| Compound | Space group | Method | Result | measured |
|---|---|---|---|---|
| LiRuO3 | R3c | DFT-r2SCAN | ρ_calc 5.39 g/cm3; energy of cohesion 4.75 eV/atom | - |
| Gd2NHCl2 | Pccm | DFT-PBE | calculated E_gap 2.1 eV | - |
| NaPt2Sb2 | P4/nmm | DFT-r2SCAN | formation enthalpy -0.5 eV/atom | - |
| Ba2MnF6 | I4/mmm | r2SCAN+U | cell volume per atom 16 Å3/atom | - |
| V4O3(PO4)2 | P-1 | r2SCAN+rVV10 | net spin moment 0.0 Bohr magnetons per atom | - |
| NaFe5O8 | Pmna | r2SCAN+U | largest atom-resolved magnetic moment 3.95 μB; saturation magnetisation μ_0M_s 0.39 T; ferromagnetic stabilization energy relative to the lowest competing magnetic order -259 meV per magnetic atom | - |
| Lu2CdSe4 | Fd-3m | DFT-HSE06 | calculated E_gap 1.5 eV | - |
| La4O4Se3 | Amm2 | DFT-r2SCAN | cell volume per atom 21 Å3/atom | volume 21.02 Å³/atom (298 K, diffraction) |